Simulation summary

| Formula | Symmetry | System | Method | Result | observed |
|---|---|---|---|---|---|
| Mg2CdPI2Cl | P4/mmm | +2% uniaxial strain along [001] | DFT-PBE | lattice constant a 5.660 Å; lattice constant c 5.967 Å; density 4.180 g/cm³; mean distance to the nearest neighbour 2.830 Å; shortest distance from Cl to its first shell of neighbours 2.830 Å; longest distance from Cl to its first shell of neighbours 2.830 Å | - |
| SbNbO4 | Cmmm | at 12 GPa | DFT-PBEsol | lattice constant a 6.861 Å; lattice constant b 6.910 Å; lattice constant c 3.136 Å; density 6.224 g/cm³; mean distance to the nearest neighbour 1.998 Å; shortest distance from Nb to its first shell of neighbours 1.922 Å | SbNbO4 (stibiocolumbite, Pna21) at ambient pressure: density = 5.68 g/cm³ (calculated from unit cell, X-ray) |
| Ta5V2C6Si | R3m | +1% biaxial strain in the (0001) plane | DFT (r2SCAN) | lattice constant a 3.138 Å; lattice constant c 56.88 Å; density 11.37 g/cm³; mean distance to the nearest neighbour 2.203 Å; shortest distance from Si to its first shell of neighbours 2.755 Å; longest distance from Si to its first shell of neighbours 3.138 Å | - |
| ZrTiN2 | R-3m | -0.8% biaxial strain in the (0001) plane | DFT-PBE | lattice constant a 3.111 Å; lattice constant c 30.85 Å; density 6.436 g/cm³; mean distance to the nearest neighbour 2.196 Å; shortest distance from Zr to its first shell of neighbours 2.262 Å; longest distance from Zr to its first shell of neighbours 2.264 Å | - |
| Pt5Rh3 | I4/mmm | -0.5% biaxial strain in the (001) plane | DFT-PBEsol | lattice constant a 5.445 Å; lattice constant c 7.768 Å; density 18.52 g/cm³; mean distance to the nearest neighbour 2.722 Å; shortest distance from Pt to its first shell of neighbours 2.722 Å; longest distance from Pt to its first shell of neighbours 2.734 Å | - |
| marcasite-type CoAs2 | - | -1% uniaxial strain along [100] | DFT-PBE | lattice constant a 5.068 Å; lattice constant b 5.912 Å; lattice constant c 3.142 Å; density 7.366 g/cm³; mean distance to the nearest neighbour 2.352 Å; shortest distance from Co to its first shell of neighbours 2.352 Å | unstrained CoAs2 (safflorite, orthorhombic, Pnnm): density = 7.2 g/cm³ (mineral, specific gravity) |
| YBi2 | Cmce | - | DFT-PBEsol | lattice constant a 6.393 Å; lattice constant b 6.274 Å; lattice constant c 17.49 Å; density 9.599 g/cm³; mean distance to the nearest neighbour 3.138 Å | - |
| In6AlAs3Sb4 | Cm | at 0.5 GPa | DFT-PBEsol | lattice constant a 7.674 Å; lattice constant b 4.430 Å; lattice constant c 25.45 Å; density 5.509 g/cm³; mean distance to the nearest neighbour 2.671 Å; mean distance from the As site to its 4 nearest neighbours 2.666 Å | - |
| KVOSe | Pmm2 | - | DFT-PBEsol | lattice constant a 3.412 Å; lattice constant b 4.413 Å; lattice constant c 5.904 Å; density 3.456 g/cm³; mean distance to the nearest neighbour 2.198 Å | - |
| Y2GeSiO7 | Cm | +1.5% biaxial strain in the (010) plane | DFT-PBE | lattice constant a 7.086 Å; lattice constant b 9.005 Å; lattice constant c 4.967 Å; density 4.187 g/cm³; mean distance to the nearest neighbour 1.801 Å; shortest distance from Ge to its first shell of neighbours 1.759 Å | - |
| Ba2ZrPbO6 | P4/mmm | -0.5% biaxial strain in the (110) plane | DFT-PBE | lattice constant a 6.027 Å; lattice constant c 4.266 Å; density 7.169 g/cm³; mean distance to the nearest neighbour 2.283 Å; shortest distance from O to its first shell of neighbours 2.077 Å; longest distance from O to its first shell of neighbours 2.189 Å | - |
| CoCuAl3 | I4mm | -1% biaxial strain in the (001) plane | DFT-PBEsol | lattice constant a 2.811 Å; lattice constant c 16.25 Å; density 5.263 g/cm³; mean distance to the nearest neighbour 2.488 Å; shortest distance from Co to its first shell of neighbours 2.432 Å; longest distance from Co to its first shell of neighbours 2.448 Å | - |
| NiFe | C2/m | +3% uniaxial strain along [010] | DFT-PBE | lattice constant a 9.300 Å; lattice constant b 2.584 Å; lattice constant c 4.320 Å; density 8.274 g/cm³; mean distance to the nearest neighbour 2.507 Å; shortest distance from Fe to its first shell of neighbours 2.502 Å | unstrained NiFe (tetrataenite, P4/mmm): density = 8.28 g/cm³ |
| Ruddlesden-Popper Sr2MoO4 | - | - | DFT-PBEsol | lattice constant a 3.876 Å; lattice constant c 12.81 Å; density 5.785 g/cm³; mean distance to the nearest neighbour 2.115 Å; shortest distance from O to its first shell of neighbours 1.938 Å; longest distance from O to its first shell of neighbours 2.097 Å | a = 3.92, c = 12.84 Å (K2MgF4 type) |
| Si4CGe3 | Amm2 | -0.5% uniaxial strain along [010] | DFT-PBEsol | lattice constant a 3.685 Å; lattice constant b 7.480 Å; lattice constant c 10.59 Å; density 3.896 g/cm³; mean distance to the nearest neighbour 2.200 Å; shortest distance from C to its first shell of neighbours 2.092 Å | - |
| CaAuAs | P6_3/mmc | - | DFT-PBEsol | lattice constant a 4.385 Å; lattice constant c 7.860 Å; density 7.914 g/cm³; mean distance to the nearest neighbour 2.756 Å | a = 4.378, c = 7.939 Å (hexagonal, powder XRD) |